Calculated properties

Crystal, Symmetry, Case, Functional, Remark, Computed lowest direct bandgap [eV], expt.
Pb2ZrTiO6, R3m, -1% (0001) biaxial strain, HSE03, -, 4.047, -
Ti2SnO6, C222, -, HSE06, -, 5.016, -
ordered GeS0.5Te0.5, Cm, -1.5% (100) biaxial strain, GW (G₀W₀@PBE), -, 0.470, -
NbMnCoAl, F-43m, -, PBEsol0, "doubtful: the step to a band edge, which was taken from another method's bands, may not hold here", 2.001, -
InGaAlP3, P3m1, with the lattice vectors of InGaAlAs3, PBEsol, -, 0.588, -
AlGa2N3, Cc, -1.5% [100] uniaxial strain, PBE0@PBE, -, 4.472, "AlGa2N3 (alloy, P63mc): band gap = 4.09 eV (film, photoluminescence peak)"
Sn2TiSiO8, Cmm2, -, PBE0, -, 4.513, -
HfZrS4, Pc, -, PBE, -, 1.050, -
rhombohedral MoS2, -, external pressure of 1.5 GPa, GFN1-xTB (tight binding), doubtful: it relaxed to a cell whose proportions differ from the given one's by over 8%, 1.442, -
Ba2ZrPbO6, P4/mmm, +1% [110] uniaxial strain, PBEsol, -, 0.783, -
SbI3, P-31m, -, HSE06, -, 2.243, SbI3 (R-3): band gap = 2.2 eV
β-NaS, -, -, HSE06, -, 2.368, -
rhombohedral LaAlO3, R-3c, +3% biaxial strain in the (0001) plane, HSE06@PBE, -, 6.078, "unstrained LaAlO3 (perovskite, R-3c): band gap = 5.6 eV"
Sn2SbTaO6, I4/m, -, PBEsol, -, 1.121, -
CdPbSSe, R3m, +0.5% (11-20) biaxial strain, PBE0@PBE, -, 1.932, -
Sn2Ge3SiN8, C2, +3.6% (001) biaxial strain, PBE, -, 0.725, -
MgCd2ZnS4, P3m1, +1% [1-100] uniaxial strain, HSE06@PBE, -, 2.446, -
NaCl, -, with the lattice vectors of NaBr, PBEsol, -, 4.445, unstrained NaCl (Fm-3m): band gap = 8.5 eV
WMoS2Se2, Cm, +0.8% [010] uniaxial strain, PBE, -, 1.347, "WMoS2Se2 (alloy, P63/mmc): optical gap = 1.74 eV (nanostructure, UV-Vis absorbance)"
vacancy-ordered double perovskite Cs2TeCl6, -, -1% (001) biaxial strain, HSE06@PBE, -, 3.643, -
PbSiC2, P3m1, -, HSE06@PBE, -, 1.112, -
AlGaMgO4, R3m, external pressure of 9 GPa, PBEsol, -, 3.260, -
ordered Mo0.5W0.5Se2, P-3m1, +2.4% [11-20] uniaxial strain, HSE06@PBE, -, 1.854, "unstrained Mo0.5W0.5Se2 (alloy, P63/mmc): smallest direct gap = 1.56 eV (optical absorption at room temperature)"
ordered MoS1.5Se0.5, P3m1, +3% [1-100] uniaxial strain, HSEsol, -, 1.740, -